First-principles data

h-TiAl2, Mo substitutional on Ti, 1 in 12 | GGA-PBE | a-axis lattice constant 3.930 Å | cell parameter along the b axis 12.17 Å | c-axis length 3.985 Å | average bond length at the dopant site (12 nearest neighbors) 2.829 Å | atomic volume change ΔΩ/Ω_0 -0.500 %
Ta2NbC3 in P-3m1 | GGA-PBEsol | a-axis lattice constant 3.141 Å | c-axis length 7.700 Å | theoretical density 12.39 g/cm3 | mean distance to the closest neighbouring atom 2.216 Å | smallest interatomic separation 2.210 Å
CsCl, (110) film, about 14 Å thick | GGA-PBEsol | a-axis lattice constant 4.068 Å | cell parameter along the b axis 5.753 Å | mean distance to the closest neighbouring atom 3.488 Å | out-of-plane distance between the outermost atoms 11.44 Å
Pt2PdNiSi4 in Pm, Au substitutional on Pt (next to 2 Pd, 2 Pt and 6 Si), 25% Au | GGA-PBEsol | a-axis lattice constant 5.455 Å | cell parameter along the b axis 3.533 Å | c-axis length 5.921 Å | average bond length at the dopant site (10 nearest neighbors) 2.705 Å | atomic volume change ΔΩ/Ω_0 1.413 %
NiFeSb in R3m, Co substitutional on Ni, 1 in 8 | r²SCAN | a-axis lattice constant 4.082 Å | c-axis length 10.26 Å | average bond length at the dopant site (8 nearest neighbors) 2.506 Å | atomic volume change ΔΩ/Ω_0 -0.071 %
delta′-Ti2N | GGA-PBE | a-axis lattice constant 4.148 Å | c-axis length 8.874 Å | theoretical density 4.773 g/cm3 | mean distance to the closest neighbouring atom 2.052 Å | smallest interatomic separation 2.052 Å; vs experiment: a = 4.226, c = 8.452 Å (tetragonal ordered, annealed at 800 K); Ti2N (P42/mnm): density 4.913 g/cm³ (X-ray density)
FeB in Cmcm, Cr substitutional on Fe, 25% Cr | GGA-PBEsol | a-axis lattice constant 2.851 Å | cell parameter along the b axis 7.540 Å | c-axis length 2.941 Å | average bond length at the dopant site (7 nearest neighbors) 2.141 Å | atomic volume change ΔΩ/Ω_0 1.973 %
In2CO in P-6m2, As substitutional on C, 1 in 8 | GGA-PBEsol | a-axis lattice constant 3.917 Å | c-axis length 4.820 Å | average bond length at the dopant site (5 nearest neighbors) 2.559 Å | atomic volume change ΔΩ/Ω_0 4.399 %
Sn2PtS6 in P-3m1, As substitutional on S (site 1 of 3), 1 in 24 | PBE+D3(BJ) | a-axis lattice constant 3.657 Å | c-axis length 16.09 Å | average bond length at the dopant site (3 nearest neighbors) 2.481 Å | atomic volume change ΔΩ/Ω_0 -0.699 %
Bi15Sb in R3m | r²SCAN | a-axis lattice constant 9.048 Å | c-axis length 24.66 Å
ordered Ge0.4Si0.6 in Cm, Ga substitutional on Si (site 3 of 6), 1 in 18 | GGA-PBEsol | a-axis lattice constant 6.788 Å | cell parameter along the b axis 3.919 Å | c-axis length 16.17 Å | average bond length at the dopant site (4 nearest neighbors) 2.420 Å | atomic volume change ΔΩ/Ω_0 0.580 %
CuPt-type In0.5Ga0.5As | r²SCAN | a-axis lattice constant 4.163 Å | c-axis length 20.48 Å | theoretical density 5.419 g/cm3 | mean distance to the closest neighbouring atom 2.502 Å | smallest interatomic separation 2.447 Å
L12 PtNi3 | GGA-PBEsol | a-axis lattice constant 3.600 Å | theoretical density 13.21 g/cm3 | mean distance to the closest neighbouring atom 2.546 Å | mean separation ⟨d⟩ between platinum and its 12 closest neighbors 2.546 Å; vs experiment: a = 3.65 Å (L1_2)
2H-Si0.5Ge0.5 | GGA-PBEsol | a-axis lattice constant 3.901 Å | c-axis length 6.439 Å | theoretical density 3.942 g/cm3 | mean distance to the closest neighbouring atom 2.393 Å | minimum interatomic distance excluding H atoms 2.393 Å
Ru2FePb in Fm-3m | GGA-PBEsol | a-axis lattice constant 6.243 Å | theoretical density 12.70 g/cm3 | mean distance to the closest neighbouring atom 2.703 Å | smallest interatomic separation 2.703 Å
PbFCl-type SrFCl | GGA-PBE | a-axis lattice constant 4.166 Å | c-axis length 7.057 Å | theoretical density 3.852 g/cm3 | mean distance to the closest neighbouring atom 2.721 Å | smallest interatomic separation 2.517 Å; vs experiment: a = 4.129 Å (PbFCl type)
Al3NP2 in C222 | GGA-PBEsol | a-axis lattice constant 5.096 Å | cell parameter along the b axis 15.16 Å | c-axis length 5.106 Å
ordered ZnS0.5Se0.5 in P6_3mc, N substitutional on S, 1 in 8 | GGA-PBE | a-axis lattice constant 3.893 Å | c-axis length 12.93 Å | average bond length at the dopant site (4 nearest neighbors) 1.994 Å | atomic volume change ΔΩ/Ω_0 -3.175 %
orthorhombic BaCl2, Te substitutional on Cl (12-fold site), 12.5% Te | GGA-PBEsol | a-axis lattice constant 7.908 Å | cell parameter along the b axis 4.722 Å | c-axis length 9.899 Å | average bond length at the dopant site (12 nearest neighbors) 3.670 Å | atomic volume change ΔΩ/Ω_0 8.216 %
RuNiSi2 in Pmn2_1 | GGA-PBE | a-axis lattice constant 3.048 Å | cell parameter along the b axis 5.463 Å | c-axis length 6.247 Å
Be2Cd2HgTe5 in Cm | DFT-LDA | a-axis lattice constant 7.416 Å | cell parameter along the b axis 4.284 Å | c-axis length 18.00 Å
ordered AlP0.25As0.75 in Pmm2 | r²SCAN | a-axis lattice constant 3.979 Å | cell parameter along the b axis 7.959 Å | c-axis length 5.618 Å
LuScB2O6 in R-3 | GGA-PBE | a-axis lattice constant 4.881 Å | c-axis length 15.91 Å
Hf2SnGeO8 in Immm, Sc substituting for Hf, 1 in 6 | r²SCAN | a-axis lattice constant 6.240 Å | cell parameter along the b axis 6.645 Å | c-axis length 6.714 Å | average bond length at the dopant site (6 nearest neighbors) 2.098 Å | atomic volume change ΔΩ/Ω_0 0.169 %
CoNiSi4 in P4/mmm, under -1% of biaxial strain in the (001) plane | GGA-PBEsol | a-axis lattice constant 3.733 Å | c-axis length 5.412 Å
Ti2NbCN2 in Imm2, P substitutional on N (site 2 of 2), 10% P | r²SCAN | a-axis lattice constant 3.099 Å | cell parameter along the b axis 4.377 Å | c-axis length 9.346 Å | average bond length at the dopant site (6 nearest neighbors) 2.355 Å | atomic volume change ΔΩ/Ω_0 3.918 %
Zr3CN2 in Immm | GGA-PBE | a-axis lattice constant 3.282 Å | cell parameter along the b axis 4.630 Å | c-axis length 9.860 Å | theoretical density 6.953 g/cm3 | mean distance to the closest neighbouring atom 2.310 Å | smallest interatomic separation 2.305 Å
ordered InSb0.75P0.25 in P-43m, Zn substitutional on In, 6.25% Zn | GGA-PBE | a-axis lattice constant 6.434 Å | average bond length at the dopant site (4 nearest neighbors) 2.626 Å | atomic volume change ΔΩ/Ω_0 -1.734 %
ordered Ta0.5Nb0.5WO4 in Cmm2 | GGA-PBEsol | a-axis lattice constant 6.972 Å | cell parameter along the b axis 6.989 Å | c-axis length 5.618 Å | theoretical density 9.335 g/cm3 | mean distance to the closest neighbouring atom 1.995 Å | smallest interatomic separation 1.938 Å
ordered AlP0.2As0.8 in I-4 | GGA-PBEsol | a-axis lattice constant 8.914 Å | c-axis length 5.638 Å | theoretical density 3.452 g/cm3 | mean distance to the closest neighbouring atom 2.417 Å | smallest interatomic separation 2.380 Å
Pb2Mg3As2O2 in I4/mmm | GGA-PBEsol | a-axis lattice constant 4.189 Å | c-axis length 18.72 Å
β-NaS, under +1% of biaxial strain in the (0001) plane | GGA-PBEsol | a-axis lattice constant 4.500 Å | c-axis length 9.995 Å; vs experiment: unstrained NaS (P63/mmc): a = 4.494, c = 10.228 Å (X-ray rotation and powder photographs)